Calculated properties

According to DFT (r2SCAN), Fr2MgSeS in Ima2, #46 has a theoretical E_gap of 2.53 eV.
According to HSEsol, the PbAl2ZrO6 (10-10) surface in P-3m1, #164 (9.0 Å film) has a theoretical E_gap of 3.43 eV.
At the HISS level, CuAl8 in I4/mmm shows a theoretical E_gap of 0.00 eV.
According to OFR2, ordered Cr3Sn0.75Si0.25 in Fm-3, #202 has a theoretical E_gap of 0.00 eV.
According to hybrid DFT (HSE06), the K6AsBi (11-20) surface in P-6m2, #187 (5.9 Å film) has a theoretical E_gap of 0.39 eV.
According to sX-LDA, Au3ZnSn3 in R-3, #148 has a theoretical E_gap of 0.00 eV.
According to hybrid DFT (HSE06), the LaPd2Sn2 (110) surface in C2/m, #12 (13.0 Å film) has a theoretical E_gap of 0.00 eV.
According to hybrid DFT (HSE06), the Pt8Ge (001) surface in I4/mmm, #139 (7.9 Å film) has a theoretical E_gap of 0.00 eV.
According to DFT (r2SCAN), the YTaN2O (110) surface in Pnma, #62 (9.2 Å film) has a theoretical E_gap of 2.23 eV. Experimentally, bulk YTaN2O (alloy, Pnma) has a band gap of 2.1 eV (diffuse reflectance).
According to DFT (LDA), the ZrSb (010) surface in Cmcm, #63 (15.6 Å film) has a theoretical E_gap of 0.00 eV.
According to rev-vdW-DF2, the RhCu4Zn5 (110) surface in P4/mmm, #123 (4.2 Å film) has a theoretical E_gap of 0.00 eV.
At the hybrid DFT (HSE06) level, the RbKMnF6 (110) surface in F-43m, #216 (11.8 Å film) shows a theoretical E_gap of 5.58 eV.